Computed values

Formula	Symmetry	Method	Average volume per atom [Å³ per atom]	measured
cubic Ca3Ni4Cu4	I-43m, no. 217	r2SCAN meta-GGA	17	-
cubic CsCd13	Fm-3c, no. 226	r2SCAN meta-GGA	24	-
C14 ScFe2	P63/mmc	r2SCAN meta-GGA	15	ScFe2 (Fd-3m): volume = 14.53 Å³/atom (diffraction)
tetragonal Ti2RhGe2	P4/mbm, no. 127	r2SCAN meta-GGA	15	-